When C1 Si2 Sn9 (space group P3m1, trigonal) is calculated with MACE-MPA-0 (machine-learned potential), the volume is 29.4 Å³/atom. When Au4 Co1 Cu3 (space group Pmmm, orthorhombic) is calculated with PET-OMat-S (machine-learned potential), the volume is 14.8 Å³/atom. When Sb2 Sc2 Se3 Te3 (space group Imm2, orthorhombic) is calculated with PET-MAD-S 1.6 (machine-learned potential), the volume is 28.4 Å³/atom. We ran SevenNet-l3i5 (machine-learned potential) on Co2 Nb3 Ni1 Si3 (space group P3m1, trigonal) (-1% uniaxial deformation along [0001]) and found that its volume is 15.2 Å³/atom. We ran HSE on Cd1 Mg1 Se3 Zn1 (space group P6_3mc, hexagonal) (external pressure of 6 GPa) and found that its volume is 23.8 Å³/atom. When Ag1 Co2 Cu2 In1 (space group P-6m2, hexagonal) is calculated with SevenNet-l3i5 (machine-learned potential), the volume is 14.3 Å³/atom. We ran r²SCAN on Pb3 S1 Se4 Sn2 (space group R3m, rhombohedral) (biaxial ε∥ = -3%, (0001) plane) and found that its volume is 27.2 Å³/atom. We ran MACE-MPA-0 (machine-learned potential) on Hf1 Li4 Na4 O8 Zr1 (space group P-1, triclinic) and found that its volume is 12.5 Å³/atom. When NiTa2O6 (space group P-421m) is calculated with GGA-PBEsol, the volume is 11.2 Å³/atom. Experiment gives NiTa2O6 (P42/mnm) a volume of 11.33 Å³/atom (diffraction). When Nb3 Ni1 W2 (space group Pmmm, orthorhombic) is calculated with GGA-PBEsol, the volume is 16.0 Å³/atom. We ran EAM (force field) on Al6 Co1 Ni1 (space group P-6m2, hexagonal) and found that its volume is 16.4 Å³/atom. When Ca3Hf2Se7 (space group I4/mmm) is calculated with r²SCAN, the volume is 27.4 Å³/atom. When Co1 Ni2 Pt1 Si4 (space group Amm2, orthorhombic) (ordering with Amm2 symmetry, 60% of pairs unlike) is calculated with SG4, the volume is 11.9 Å³/atom. When body-centered cubic Ni is calculated with GGA-PBEsol, the volume is 10.5 Å³/atom. Experiment gives Ni (Fm-3m) a volume of 10.94 Å³/atom (diffraction). We ran r2SCAN+rVV10 on Ir7 V1 (space group P-6m2, hexagonal) and found that its volume is 13.9 Å³/atom. We ran MS-B86bl on β-USi2 (space group P6/mmm) (+1% biaxial strain in the (10-10) plane) and found that its volume is 17.6 Å³/atom. As measured, unstrained USi2 (P6/mmm) has a volume of 20.08 Å³/atom (diffraction). We ran MACE-MPA-0 (machine-learned potential) on Cu1 Ir3 Si4 Zr2 (space group P-4m2, tetragonal) and found that its volume is 15.9 Å³/atom. We ran r²SCAN on orthorhombic-I HfO2 (-1% uniaxial deformation along [100]) and found that its volume is 10.8 Å³/atom. In experiments on unstrained HfO2 (Pbca), the volume is 11.04 Å³/atom (diffraction). We ran r²SCAN on CdZnS2 (space group Pna21) and found that its volume is 22.3 Å³/atom. We ran GGA-PBEsol on Al1 In1 P1 Sb1 (space group P2_1/m, monoclinic) (biaxial ε∥ = +2%, (001) plane) and found that its volume is 22.8 Å³/atom. When Ag1 Au1 K2 S2 (space group P-6m2, hexagonal) is calculated with r2SCAN+D3(BJ)-ATM, the volume is 24.2 Å³/atom. We ran GGA-PBEsol on Cl4 K2 Pb1 (space group C2/m, monoclinic) (biaxial ε∥ = +1.6%, (001) plane) and found that its volume is 31.1 Å³/atom. We ran rVV10 on C7H5NO5 (space group P-1, triclinic) (biaxial ε∥ = +1.6%, (100) plane) and found that its volume is 9.7 Å³/atom. Experimentally, unstrained C7H5NO5 (P-1) has a volume of 10.21 Å³/atom (298 K, diffraction). We ran GGA-PBEsol on SmTi2AlN (space group P4/mmm) (at 3 GPa) and found that its volume is 16.0 Å³/atom.